Computed values

Crystal & Space group & Functional & Result & measured \\
\hline
tetragonal ScZn2Sn & P4/mmm & r²SCAN & ρ_calc 6.70 g/cm^3; ΔE vs. competing phases 13 meV per atom; E_coh 2.94 eV atom⁻¹; N(EF) 0.27 per eV per atom & - \\
monoclinic AgF2 & C2/m & r²SCAN+rVV10 & max. atomic moment 0.51 Bohr magnetons; volume magnetization μ0M 0.00 T; energetic preference for ferromagnetism over the lowest-lying alternative ordering -26 meV per magnetic atom & AgF2 (Pbca): ordered moment = 0.7 μB (powder, for Ag, neutron diffraction) \\
rhombohedral ZnRhF6 & R-3 & r²SCAN & volume 12.2 A^3/atom & - \\
monoclinic KCuBr3 & P2_1/c & r²SCAN+rVV10 & volume 27.3 A^3/atom & - \\
orthorhombic LaYMn2O6 & Pmc2_1 & r²SCAN+U & max. atomic moment 3.35 Bohr magnetons; volume magnetization μ0M 0.78 T; energetic preference for ferromagnetism over the lowest-lying alternative ordering 1 meV per magnetic atom & - \\
monoclinic Mn2Au5 & C2/m & PBEsol+DMFT at 600 K with a fixed double counting, paramagnetic & DMFT spectral gap in the paramagnetic state 0.0 eV; maximum root-mean-square z component of the instantaneous local moment in DMFT 4.03 Bohr magnetons; largest long-time local moment (z component, paramagnetic DMFT) 3.9 Bohr magnetons & - \\
tetragonal SrBeN3 & P4/mbm & PBE & net spin moment 0.00 Bohr magnetons per atom & - \\
tetragonal LiScZrO4 & P4_322 & r²SCAN & ρ_calc 3.90 g/cm^3; ΔE vs. competing phases 87 meV per atom; E_coh 6.61 eV atom⁻¹ & - \\